Simulation summary

According to HSE06, SrSiP2 (space group I-42d) has a mean atomic volume of 22.9 Å3/atom.

At the GFN1-xTB (tight binding) level, GeC (space group No. 136) shows a mean atomic volume of 13.1 Å3/atom.

Experiment gives unstrained AgCNS (Pnnm) a volume of 20.16 Å³/atom (diffraction). According to LDA, orthorhombic AgCNS (space group Pnnm) (-2% biaxial strain in the (001) plane) has a mean atomic volume of 18.1 Å3/atom.

At the PBEsol level, Mo3WN2 (space group Pmm2) shows a mean atomic volume of 11.8 Å3/atom.

According to PET-OMat-S (machine-learned potential), BaNi2Si (space group No. 59) has a mean atomic volume of 20.1 Å3/atom.

According to HISS, Ge5C3 (space group No. 160) has a mean atomic volume of 15.0 Å3/atom.

Measurements on CoPtF6 (R-3) at ambient pressure find a volume of 12.46 Å³/atom (diffraction). According to SevenNet-0 (machine-learned potential), CoPtF6 (space group No. 148) (at 3 GPa) has a mean atomic volume of 12.2 Å3/atom.

According to SCAN, Na2HgCl4 (space group No. 65) has a mean atomic volume of 24.7 Å3/atom.

According to HSE06, ordered Ba2Sb0.5As0.5 (space group No. 63) has a mean atomic volume of 41.2 Å3/atom.

At the PBEsol level, Na3BiS4 (space group No. 121) shows a mean atomic volume of 29.5 Å3/atom.

According to LDA, MnPSe (space group No. 31) has a mean atomic volume of 13.9 Å3/atom.

Experiment gives Li (P63/mmc) a volume of 21.34 Å³/atom (78 K, diffraction). According to PBEsol, hcp Li (space group P63/mmc) has a mean atomic volume of 20.1 Å3/atom.